Computed values

Ge3Si5C5Sn3 (space group P3m1) (+2% uniaxial strain along [1-100]) was studied in rev-vdW-DF2, where its lattice parameter a equals 3.418 angstrom, its c-axis length equals 26.58 angstrom, its ρ_calc equals 4.846 g/cm^3, its nearest-neighbor distance averaged over all atoms equals 2.086 angstrom, its shortest C nearest-neighbour distance equals 1.859 angstrom and its maximum first-shell bond length around carbon equals 2.215 angstrom.
VFeP2S6 (space group C2) (at 2 GPa) was studied in rVV10, where its lattice parameter a equals 5.785 angstrom, its b equals 10.39 angstrom, its c-axis length equals 6.449 angstrom, its ρ_calc equals 3.234 g/cm^3, its nearest-neighbor distance averaged over all atoms equals 2.132 angstrom and its shortest Fe nearest-neighbour distance equals 2.396 angstrom.
rhombohedral barium titanate was studied in PBEsol, where its lattice parameter a equals 5.649 angstrom, its c-axis length equals 6.945 angstrom, its ρ_calc equals 6.052 g/cm^3, its nearest-neighbor distance averaged over all atoms equals 2.058 angstrom, its shortest O nearest-neighbour distance equals 1.881 angstrom and its maximum first-shell bond length around oxygen equals 1.881 angstrom. In the lab, BaTiO3 (R3m) shows a = 5.657, c = 6.957 Å (diffraction). In the lab, BaTiO3 (P4mm) shows a density of 6.04 g/cm³.
Within PBE, Ge3CoAs3 (space group P2_1, #4) is found to have a lattice parameter a of 6.361 angstrom, a b of 6.114 angstrom, a c-axis length of 13.71 angstrom and a β (conventional cell) of 90.10 deg.
pyrite-type CdSe2 was studied in PBEsol, where its lattice parameter a equals 6.612 angstrom, its ρ_calc equals 6.211 g/cm^3 and its nearest-neighbor distance averaged over all atoms equals 2.517 angstrom. In experiments on it, a = 6.615 Å.
ordered SnS0.75Se0.25 (space group Cmmm, #65) (+0.75% biaxial strain in the (001) plane) was studied in PBEsol, where its lattice parameter a equals 8.251 angstrom, its b equals 11.68 angstrom, its c-axis length equals 4.076 angstrom, its ρ_calc equals 5.497 g/cm^3, its nearest-neighbor distance averaged over all atoms equals 2.885 angstrom and its shortest S nearest-neighbour distance equals 2.858 angstrom.
Mo3Al8 (space group C2/m) (-2% uniaxial strain along [010]) was studied in r2SCAN, where its lattice parameter a equals 9.217 angstrom, its b equals 3.558 angstrom, its c-axis length equals 10.10 angstrom, its ρ_calc equals 5.143 g/cm^3, its nearest-neighbor distance averaged over all atoms equals 2.607 angstrom and its shortest Mo nearest-neighbour distance equals 2.529 angstrom. As measured, unstrained Mo3Al8 (monoclinic, C2/m) has a density of 5.049 g/cm³ (phase stable above 1403 K, X-ray).
Within PBE, lutetium oxysulfide (space group P-3m1, #164) is found to have a lattice parameter a of 3.701 angstrom, a c-axis length of 6.482 angstrom, a ρ_calc of 8.941 g/cm^3 and a nearest-neighbor distance averaged over all atoms of 2.332 angstrom. Measurements on it find a = 3.709, c = 6.486 Å (La2O3 type) and a density of 8.9 g/cm³.